{"formula": "Ti2NbVN4", "sg": "C2/m, #12", "case": "biaxial ε_∥ = +2.4%, (001) plane", "xc": "DFT (PBEsol)", "volume [A^3/atom]": 10}
{"formula": "Ti2Si3C5", "sg": "P3m1, #156", "case": "[0001] axis strained uniaxially by -0.5%", "xc": "DFT (PBEsol)", "volume [A^3/atom]": 11}
{"formula": "KNaH2Se2", "sg": "Pm, #6", "xc": "MACE-MPA-0+D3(BJ) (machine-learned potential)", "remark": "doubtful: it relaxed to a cell whose proportions differ from the given one's by over 8%", "volume [A^3/atom]": 22}
{"formula": "BaSrF2Cl2", "sg": "Imma, #74", "case": "[001] axis strained uniaxially by +1.5%", "xc": "PET-MAD-S 1.6 (machine-learned potential)", "volume [A^3/atom]": 22}
{"formula": "ZrTiAs2", "sg": "P3m1, #156", "case": "P3m1-ordered, unlike-pair fraction 23%", "xc": "PET-OMat-S (machine-learned potential)", "volume [A^3/atom]": 19}
{"formula": "ZrVTi2Si4", "sg": "Pmm2", "xc": "DFT (r2SCAN)", "volume [A^3/atom]": 15}
{"formula": "W2MoO9", "sg": "P4/mmm, #123", "xc": "PET-MAD-S 1.6 (machine-learned potential)", "volume [A^3/atom]": 14}
{"formula": "HfZr2N3", "sg": "P-3m1, #164", "xc": "MACE-MPA-0 (machine-learned potential)", "volume [A^3/atom]": 12}
{"formula": "RhTe (rhodium monotelluride)", "sg": "P6_3mc, #186", "xc": "DFT (PBEsol)", "volume [A^3/atom]": 23, "expt.": "RhTe (P63/mmc): volume = 19.51 Å³/atom (diffraction)"}
{"formula": "BP (boron phosphide)", "sg": "P6_3/mmc, #194", "xc": "DFT (LDA)", "volume [A^3/atom]": 15, "expt.": "BP (F-43m): volume = 11.77 Å³/atom (diffraction)"}
{"formula": "Tl3TaSe4 (thallium tantalum selenide)", "sg": "I-43m, #217", "xc": "PET-OMat-S (machine-learned potential)", "volume [A^3/atom]": 33}
{"formula": "VTaC2", "sg": "P-6, #174", "case": "biaxial ε_∥ = +1.2%, (11-20) plane", "xc": "MACE-MPA-0 (machine-learned potential)", "volume [A^3/atom]": 11}
{"formula": "K2NiO2", "sg": "I4/mmm", "xc": "PBE+U", "volume [A^3/atom]": 20, "expt.": "volume = 20.06 Å³/atom (diffraction)"}
{"formula": "MgZr3", "sg": "Pm-3m, #221", "xc": "DFT (PBEsol)", "volume [A^3/atom]": 22}
{"formula": "Y2InGaSe6", "sg": "P-3m1", "xc": "PET-MAD-S 1.6 (machine-learned potential)", "volume [A^3/atom]": 29}
{"formula": "Ag3BO3 (silver orthoborate)", "sg": "R-3c, #167", "case": "biaxial ε_∥ = +1.5%, (0001) plane", "xc": "DFT (PBE)", "volume [A^3/atom]": 14, "expt.": "unstrained Ag3BO3 (R-3c): volume = 13.59 Å³/atom (diffraction)"}